First-principles data

DFT (LDA) gives tetragonal Pb₂Si₃C₄Ge in I4̄m2, tetragonal a D(E) averaged from about 0.2 eV below to about 0.2 eV above E_F of 0.109 states/eV per atom. DFT-HSE06 gives tetragonal ScInAl₂N₄ in P4̄m2, tetragonal (at a pressure of 2.5 GPa) a calculated energy gap of 3.20 eV. DFT-r2SCAN predicts that RhAg2CuAl4 in P3m1 has a lowest zone-center optical phonon frequency (negative if imaginary) of 47.81 1/cm. vdW-DF3-opt2 predicts that wurtzite boron phosphide (-1.6% strain applied along the [112̄0] axis) has a strain energy E_s of 3.836 meV/atom and a uniaxial tensile stress (negative in compression) of -6.610 GPa. WC predicts that L12 zirconium trialuminide in Pm3̄m, cubic has a D(E) averaged from about 0.2 eV below to about 0.2 eV above E_F of 0.459 states/eV per atom and a Fermi-surface average of v_F of 7.116 10⁵ m/s. DFT (LDA) gives Ti2MoAlN2 in Imm2 (at 8 GPa) a D(E) averaged from about 0.2 eV below to about 0.2 eV above E_F of 0.623 states/eV per atom. DFT-HSE06 gives tetragonal dizirconium silicide (Zr₂Si) in I4/mcm, tetragonal (+0.8% (001) biaxial strain) an average volume per atom of 19.5 Å³/atom. When unstrained Zr2Si (I4/mcm) is measured, the volume is 19.39 Å³/atom (diffraction). PET-OMat-S+D3(BJ) (machine-learned potential) gives orthorhombic ScSbO₄ in Cmmm, orthorhombic an average volume per atom of 12.0 Å³/atom. DFT-HSE06 gives monoclinic Cs₂H₂SSe in Pm, monoclinic a calculated energy gap of 3.89 eV. DFT-PBEsol predicts that tetragonal RhCu₂Al in P4/mmm, tetragonal has a transverse wave speed c_T in a polycrystalline solid of 3.055 km s⁻¹ and a θ_D^el of 439.5 K. PET-OMat-S (machine-learned potential) predicts that Sn6S3SeTe2 in C2/m has a K_0 of 46 GPa. DFT-HSE06 gives ferroelectric lithium niobate in R3c, rhombohedral a calculated energy gap of 5.12 eV. When LiNbO3 (R3c) is measured, the optical gap is 3.91 eV (UV absorption edge at an absorption coefficient of 20 cm-1). DFT-r2SCAN predicts that monoclinic Ba₆SeSTe₄ in C2/m, monoclinic has a density of 4.904 g/cc, a mean nearest-neighbour (NN) spacing of 3.405 Å, a lattice parameter a of 25.35 Å, a b-axis lattice constant of 4.861 Å, a unit cell dimension c of 8.420 Å and a ∠(a, c) of the conventional cell of 109.4 degrees. DFT-PBEsol predicts that cubic Cs₂NaIrCl₆ in Fm3̄m, cubic has an average volume per atom of 26.6 Å³/atom. DFT-PBEsol predicts that monoclinic YInGe₂O₇ in C2, monoclinic (+1% (001) biaxial strain) has a static dielectric constant of 11.3. DFT-HSE06 gives monoclinic Cd₃Ga₃Sb₃Se₂S in Cm, monoclinic an avg. distance from Se to its 4 NNs of 2.640 Å and an avg. distance from S to its 4 NNs of 2.541 Å.